Calculated properties

[PBEsol+D3] cubic barium fluoride [Fm3̄m, no. 225], neutral Liᵢ center, 24-atom cell, Ba-rich (remark: doubtful: it includes the strain energy of another functional's geometry): defect formation energy = 2.0 eV
[AM05] ZrWC2 [P-6m2], (11-20) surface, 9.1 Å film: density of states within about 0.2 eV of the Fermi level = 0.590 states/eV per atom
[MACE-MPA-0 (machine-learned potential)] tetragonal CaMn₂Ge₂ (calcium manganese germanide) [I4/mmm, no. 139], (100)-oriented surface, 3.9 Å film: surface energy = 1.3 J/m2
[WC] wurtzite ZnSe [P63mc], (10-10) surface, 13.8 Å film: electron affinity = 4.1 eV; vs lab value: ZnSe (F-43m): electron affinity = 4.09 eV (300 K)
[GGA-PBE] cubic intermetallic Ta₅W₃ [Im3̄m, no. 229]: volume = 17 Å³/atom
[GGA-PBE] trigonal Ti₂Co₂NiSi₄ (titanium cobalt nickel silicide) [P3m1, no. 156], (112̄0)-oriented surface, 7.5 Å film: work function = 4.3 eV
[PBEsol0] cubic Mg₂OsH₆ (magnesium osmium hydride) [Fm3̄m, no. 225], Sc_Mg center, 1 in 16 (remark: doubtful): net spin moment of the cell = 0.250 μB, largest spin moment on one atom = 0.077 μB
[GGA-PBEsol] trigonal intermetallic NiCuAl₃ [P3m1, no. 156]: density of states within about 0.2 eV of the Fermi level = 0.198 states/eV per atom, shear modulus (Hill average) = 87.40 GPa, Young's modulus (Hill average) = 214.0 GPa, elastic constant C11 = 237.2 GPa, elastic constant C12 = 81.04 GPa, elastic constant C13 = 59.01 GPa
[r²SCAN] α-iron(110) surface, 5.9 Å film: net moment = 2.7 μB/atom
[GGA-PBE] boron nitride, nanosheet: ionization energy = 5.8 eV
[GGA-PBE] cubic hafnium silicate [F4̄3m, no. 216]: volume = 24 Å³/atom; vs lab value: HfSiO4 (I41/amd): volume = 10.73 Å³/atom (diffraction)
[r²SCAN+rVV10] monoclinic Mo₃WTe₃S₂Se₃ [Pm, no. 6]: density = 7.286 g/cm³, mean distance to the nearest neighbour = 2.536 Å, lattice constant a = 5.786 Å, lattice constant b = 3.359 Å, lattice constant c = 13.55 Å, β of the conventional cell = 90.89 °
[revPBE] monoclinic ZrHfSe₂Te₂ [P2/m, no. 10], nanosheet, 2 layers: work function = 4.8 eV
[GGA-PBE] triclinic RhSb₂Se₈ [P1̄, no. 2]: transverse speed of sound in a polycrystal = 1.681 km/s, elastic Debye temperature = 190.5 K
[r²SCAN] HgMg4S5 [Cm], Cl substituting for S (site 2 of 5), 1 in 15: lattice constant a = 7.007 Å, lattice constant b = 4.046 Å, lattice constant c = 16.88 Å, mean distance from the doped site to its 4 nearest neighbours = 2.800 Å, change in volume per atom = 1.858 %
[r²SCAN] trigonal Al₂AsSb(112̄0) surface [P3m1, no. 156], 6.3 Å film: electron affinity = 4.5 eV